First-principles data

Compound & Symmetry & System & measured & Theory & Remark & Result \\
\hline
GeSi$_{7}$ & P-4m2 & - & - & Tersoff (force field) & - & mean atomic volume 20.3 Å³/atom \\
Ti$_{3}$CuZn$_{2}$ & P4/mmm & - & - & HSE06 & doubtful & net magnetic moment μ 0.45 μB per atom \\
MoTa$_{2}$VC$_{3}$ & R3m & - & - & r²SCAN & - & formation energy per atom -0.51 eV per atom \\
KHBr$_{2}$ & C2/c & fixed KHI$_{2}$ cell & - & r²SCAN & without LO-TO splitting & highest Γ-point phonon frequency 981 cm^-1 \\
AlScIn$_{2}$N$_{4}$ & Cmmm & - & - & TM & - & effective mass of electrons 0.16 m_e \\
K2SnCl6 & P-3m1 & - & - & SOGGA & - & computed band-gap energy 2.52 eV \\
3R-tungsten disulfide & R3m & -2.4% uniaxial deformation along [1-100], cell otherwise fixed & unstrained WS2 (P63/mmc): highest zone-centre phonon 438.3 cm⁻¹ (powder, 300 K, infrared reflectance) & rVV10 & without LO-TO splitting & highest Γ-point phonon frequency 418 cm^-1 \\
Zn$_{2}$Pt$_{5}$Cu & I4/mmm & - & - & HSE06 & - & computed band-gap energy 0.00 eV \\
Sn$_{5}$Ge$_{2}$Si$_{3}$ & Imm2 & (100) in-plane biaxial strain of -0.8% & - & HISS & - & E(ε) − E(0) 1.634 meV per atom; half-trace of the in-plane stress tensor (compression negative) -1.210 GPa \\
CsNaCdS$_{2}$ & P3m1 & - & - & r²SCAN & - & formation energy per atom -1.13 eV per atom \\
BaLaIr$_{2}$Ge$_{2}$ & P4mm & - & - & r²SCAN & - & DOS within ~0.2 eV of E$_{F}$ 0.575 states/eV per atom; free-carrier plasma energy averaged over all directions 2.240 eV; ħω_p,ab 2.369 eV; Drude plasma frequency for light polarized along c 1.958 eV; orientation-averaged ρλ product 34.34 10⁻¹⁶ Ω m²; ρ$_{0λ}$ within the basal plane 30.70 10⁻¹⁶ Ω m² \\
Y$_{3}$AgZn$_{2}$ & P4/mmm & - & - & HSE06 & - & mean atomic volume 23.5 Å³/atom \\
CsSrH2F & P4/mmm & - & - & PBEsol & - & minimum optical phonon frequency ω$_{min}$ at the Γ point (imaginary modes negative) 32.40 cm^-1; ε$_{∞}$ (isotropic average) 3.037; direction-averaged n(0) 1.743; Δn (n$_{e}$ − n$_{o}$) -0.016 \\
InAl$_{3}$Sb$_{4}$ & P-43m & at 1 gigapascals & - & r²SCAN & - & minimum optical phonon frequency ω$_{min}$ at the Γ point (imaginary modes negative) 52.57 cm^-1; lattice thermal conductivity at 300 K, averaged over x, y and z 21.91 W/m-K; lattice thermal conductivity (κ$_{xx}$ + κ$_{yy}$ + κ$_{zz}$)/3 at 300 K with one isotope per element 22.19 W/m-K \\
Rb$_{2}$AuF & R-3m & - & - & GAM & - & elastic modulus C$_{13}$ 12.31 GPa; elastic modulus C$_{33}$ 28.77 GPa; elastic modulus C$_{44}$ 11.28 GPa; ν$_{VRH}$ 0.301; polycrystalline longitudinal sound velocity 2.307 km s⁻¹; aggregate shear-wave velocity V$_{S}$ 1.230 km s⁻¹ \\
Ga$_{2}$SiS & I-42d & - & - & r²SCAN & - & mean atomic volume 21.5 Å³/atom \\
BaSr$_{3}$Mg$_{2}$As$_{2}$P$_{2}$ & Cm & - & - & mBEEF & - & mean atomic volume 29.0 Å³/atom \\
NaAg$_{2}$ScCl$_{6}$ & R-3 & +2% uniaxial deformation along [1-100], cell otherwise fixed & - & PBEsol & - & minimum optical phonon frequency ω$_{min}$ at the Γ point (imaginary modes negative) 35.81 cm^-1; ε$_{∞}$ (isotropic average) 3.841; direction-averaged n(0) 1.960 \\
NbZr$_{2}$C & Cmcm & - & - & HSEsol & - & mean atomic volume 16.2 Å³/atom \\
PtRhAl$_{2}$ & I-4m2 & - & - & vdW-DF & - & formation energy per atom -0.85 eV per atom \\
HfRuIrIn & F-43m & - & - & PET-OMAD-S (machine-learned potential) & - & formation energy per atom -0.58 eV per atom \\
niobium diphosphide & C2/m & - & - & HSE06 & without LO-TO splitting & highest Γ-point phonon frequency 462 cm^-1 \\
NbW2MoSi8 & Cmmm & - & - & PBEsol & - & resistivity ρ at 300 K 24.6 uOhm cm \\
Ag$_{4}$Cd & Immm & - & - & PBEsol & - & formation energy per atom -0.04 eV per atom \\
Ga$_{2}$Al$_{3}$As$_{5}$ & Cm & at 2 gigapascals & - & PBEsol & without LO-TO splitting & highest Γ-point phonon frequency 374 cm^-1 \\
rubidium hexafluorotantalate & Fm-3m & +1% strain applied along the [001] axis & - & HISS & - & computed band-gap energy 9.88 eV \\
Zr$_{2}$TaNbGe$_{2}$ & Immm & (001) in-plane biaxial strain of +1.5% & - & HSE06 & - & computed band-gap energy 0.00 eV \\
CoCu5 & P2/m & - & - & r2SCAN+rVV10 & - & DOS within ~0.4 eV of E$_{F}$ 0.383 states/eV per atom; spin polarization around the Fermi energy -21.75 %; maximum site-projected spin moment 1.855 μB \\
CdZnSeTe & I2$_{1}$2$_{1}$2$_{1}$ & - & - & r2SCANh & - & computed lowest direct bandgap 1.666 eV \\
Si$_{2}$Sb$_{2}$Te$_{5}$Se & P1 & - & - & MACE-MPA-0+D3(BJ) (machine-learned potential) & - & isotropic shear modulus μ (Hill approximation) 11.74 GPa; polycrystalline Young's modulus (Hill) 29.48 GPa; maximum zone-centre phonon frequency ω$_{max}$ of the modelled cell 452.6 cm^-1; enthalpy of mixing ΔH$_{mix}$ from the R-3 end members SiSbTe$_{3}$ and SiSbSe$_{3}$ 2.154 meV per atom; ν$_{VRH}$ 0.255 \\
Nb$_{2}$Co & I4/mmm & - & - & N12 & - & minimum optical phonon frequency ω$_{min}$ at the Γ point (imaginary modes negative) 148.5 cm^-1 \\
tungsten trioxide & P-42$_{1}$m & - & - & MACE-MPA-0 (machine-learned potential) & without LO-TO splitting & highest Γ-point phonon frequency 977 cm^-1 \\